Task: estimate the DFT-LDA result for L21 Cu<sub>2</sub>CoSn (remark: not the ground state).
Answer: volume per atom 13.0 Å³/atom

Q: What does DFT (PBEsol) give for CaZn2Cu3 (Cmmm) (+3% uniaxial strain along [100])?
A: The volume per atom is 15.6 Å³/atom.

Task: estimate the PBE+D3(BJ) result for LiInO<sub>2</sub> (lithium indium oxide) (P4/nmm) (-0.75% equibiaxial strain in (001)).
Answer: volume per atom 11.4 Å³/atom

Q: What does DFT (PBEsol) give for Ta<sub>4</sub>Nb<sub>2</sub>N<sub>3</sub> (tantalum niobium nitride) (Cm) (+1% equibiaxial strain in (001))?
A: The volume per atom is 13.3 Å³/atom.

Task: estimate the r2SCAN meta-GGA result for face-centered cubic Cd.
Answer: volume per atom 21.5 Å³/atom
Measurements on Cd (P63/mmc) find a volume of 21.59 Å³/atom (diffraction).

Task: estimate the MACE-MPA-0 (machine-learned potential) result for Fe<sub>4</sub>CoPt<sub>2</sub>Ni intermetallic (R3m).
Answer: volume per atom 13.1 Å³/atom

Task: estimate the r2SCAN meta-GGA result for Ru4Pt2NiAl7 (P4mm) (at 12 GPa).
Answer: volume per atom 12.7 Å³/atom

Q: What does PET-MAD-S 1.6+D3(BJ) (machine-learned potential) give for WMoS3Te (P3m1)?
A: The volume per atom is 19.5 Å³/atom.

Q: What does SevenNet-0 (machine-learned potential) give for Sc<sub>2</sub>GaAlO<sub>6</sub> (scandium gallium aluminum oxide) (Cm)?
A: The volume per atom is 11.3 Å³/atom.

Task: estimate the vdW-DF-cx result for cubic perovskite BaZrO<sub>3</sub> (ε_[110] = -1.6%, uniaxial).
Answer: volume per atom 14.7 Å³/atom
Experiment gives unstrained BaZrO3 (Pm-3m) a volume of 14.73 Å³/atom (diffraction).

Q: What does PET-OMat-S (machine-learned potential) give for Tl<sub>3</sub>Al intermetallic (P-6m2)?
A: The volume per atom is 28.3 Å³/atom.

Q: What does MACE-MPA-0 (machine-learned potential) give for NiAs-type CrSb (P63/mmc)?
A: The volume per atom is 21.2 Å³/atom.
In experiments on CrSb (P63/mmc), the volume is 19.88 Å³/atom (diffraction).

Q: What does DFT (PBE) give for Al3BN4 (P3m1) (at 4 GPa)?
A: The volume per atom is 9.4 Å³/atom.

Task: estimate the MACE-MPA-0 (machine-learned potential) result for LaBiIn<sub>2</sub>O<sub>6</sub> (lanthanum bismuth indium oxide) (R32).
Answer: volume per atom 14.4 Å³/atom

Task: estimate the DFT-LDA result for molybdenite (MoS<sub>2</sub>) (P6<sub>3</sub>/mmc) (P = 0.5 GPa).
Answer: volume per atom 16.7 Å³/atom
When MoS2 (P63/mmc) at ambient pressure is measured, the volume is 17.73 Å³/atom (diffraction).

Task: estimate the r2SCAN meta-GGA result for VW intermetallic (Cmmm).
Answer: volume per atom 14.7 Å³/atom

Task: estimate the DFT (PBE) result for alpha-NaS (-1% equibiaxial strain in (0001)).
Answer: volume per atom 22.5 Å³/atom
In experiments on unstrained NaS (R-3m), the volume is 26.23 Å³/atom (diffraction).

Q: What does EAM (force field) give for NiAgCuAl intermetallic (F-43m)?
A: The volume per atom is 14.3 Å³/atom.

Q: What does DFT (PBE) give for Hf<sub>2</sub>ZrTi<sub>2</sub>N<sub>5</sub> (hafnium zirconium titanium nitride) (Cm) (+1.2% equibiaxial strain in (010))?
A: The volume per atom is 11.2 Å³/atom.

Q: What does PET-OMAD-S (machine-learned potential) give for Al<sub>3</sub>InP<sub>2</sub>As<sub>2</sub> (Fmm2)?
A: The volume per atom is 22.8 Å³/atom.

Task: estimate the SevenNet-l3i5 (machine-learned potential) result for InAlPSb (P3m1) (-2.4% equibiaxial strain in (10-10)).
Answer: volume per atom 27.1 Å³/atom

Q: What does PET-OMAD-S (machine-learned potential) give for Ba2ZrTiO6 (Amm2) (+1% biaxial strain in the (001) plane)?
A: The volume per atom is 14.0 Å³/atom.

Q: What does DFT (PBEsol) give for BaSrHfTiO6 (F-43m) (-0.8% biaxial strain in the (001) plane)?
A: The volume per atom is 13.0 Å³/atom.

Q: What does DFT-LDA give for HgMgSeTe (P4/mmm)?
A: The volume per atom is 24.1 Å³/atom.

Q: What does DFT (PBE) give for Ti<sub>3</sub>W<sub>3</sub>Al<sub>2</sub>C<sub>4</sub> (titanium tungsten aluminum carbide) (P-3m1)?
A: The volume per atom is 12.4 Å³/atom.

Q: What does AM05 give for CsLiCrO<sub>4</sub> (cesium lithium chromium oxide) (F-43m)?
A: The volume per atom is 19.7 Å³/atom.

Task: estimate the Tersoff (force field) result for Ge<sub>2</sub>Si (C2/m) (+0.5% equibiaxial strain in (001)).
Answer: volume per atom 21.9 Å³/atom

Task: estimate the DFT (PBEsol) result for α-quartz SiO<sub>2</sub> (P3<sub>2</sub>21).
Answer: volume per atom 12.3 Å³/atom
As measured, it has a volume of 12.57 Å³/atom (diffraction).

Q: What does SevenNet-l3i5 (machine-learned potential) give for InGa<sub>6</sub>As<sub>2</sub>Sb<sub>5</sub> (R3m)?
A: The volume per atom is 28.7 Å³/atom.

Task: estimate the PET-MAD-S 1.6 (machine-learned potential) result for Na<sub>4</sub>Cd<sub>2</sub>CS<sub>2</sub> (P4/mmm).
Answer: volume per atom 20.5 Å³/atom

Task: estimate the MACE-MPA-0 (machine-learned potential) result for MgAl intermetallic (P-6m2).
Answer: volume per atom 19.7 Å³/atom

Task: estimate the DFT (PBE) result for CrHfCN (Cm).
Answer: volume per atom 10.7 Å³/atom